monoclinic NiZr2P (P21/m), (10-1) surface plane
functional: the study of adsorption in HSE06 (starting from r2SCAN's structures)
E_ads of COOH (HSE06): -2.60 eV
COOH adsorption energy minus HCOO adsorption energy with the HSE06 hybrid functional: 1.218 eV
E_ads of HCOO (HSE06): -3.81 eV

MgFe2Ti2Sn(PO4)6 (R3)
functional: r2SCAN+U
cell volume per atom: 13 Å³ per atom

monoclinic Bi2Pt3Se2 (C2/m)
functional: r²SCAN
magnetization M: 0.0 μB per atom

cubic Cd3HgTe4 (P-43m), (100) surface plane
functional: r2SCAN+rVV10
electron affinity χ from a semilocal functional: 4.52 eV
ionisation potential from a semi-local functional: 5.23 eV

tetragonal Ho5Sb4Se (I4/m)
functional: r2SCAN+rVV10
ΔE_f: -1.5 eV per atom

clinopyroxene MnGeO3
functional: r2SCAN+U
ρ: 4.89 g/cm³
energy relative to competing phases: -11 meV/atom
expt.: MnGeO3 (orthopyroxene, Pbca): density = 4.777 g/cm³ (calculated from lattice constants, X-ray diffraction)

monoclinic Zr5N2 (C2/c), (71-1) surface plane
functional: r2SCAN+rVV10
E_surf: 2.3 J/m2

RuTlSn4 (Cmcm)
functional: r2SCAN+rVV10
magnetization M: 0.0 μB per atom

orthorhombic Al2Ga3Ca3 (Cmcm)
functional: r²SCAN
ρ: 3.51 g/cm³
energy relative to competing phases: -10 meV/atom
atomisation energy per atom: 3.25 eV per atom
density of states at the Fermi energy: 0.27 per eV per atom

CaSc16Al47 (I4/mmm)
functional: r²SCAN
remark: metallic, and in good metals electrons carry most of the heat
Debye sound velocity: 5.44 km s⁻¹
maximum sound velocity over all directions: 7.98 km s⁻¹
minimum sound velocity over all directions: 4.75 km s⁻¹
characteristic acoustic impedance of the polycrystalline material: 23.9 MRayl
amorphous limit of the lattice thermal conductivity at 300 K from the Cahill model: 1.18 W/(m K)

orthorhombic Al2PtMg (Cmcm), (170) surface plane
functional: r²SCAN
work function φ: 3.8 eV

orthorhombic ScCuBaSe3 (Cmcm), (131) surface plane
functional: r2SCAN+rVV10
E_surf: 0.7 J/m2

rhombohedral Co4NaO8 (R-3m), (0001) surface plane
functional: r²SCAN
remark: may be polar
E_surf: 0.5 J/m2

Ruddlesden-Popper Ti2Ca3O7, (001) surface plane
functional: r2SCAN+rVV10
E_surf: 1.3 J/m2

rhombohedral Al6Ge5 (R-3c)
functional: r²SCAN
clamped-ion permittivity ε_∞ computed with the r2SCAN functional: 27.41

C15 HfCo2 (Fd-3m)
functional: r²SCAN
cell volume per atom: 14 Å³ per atom
expt.: volume = 13.68 Å³/atom (diffraction)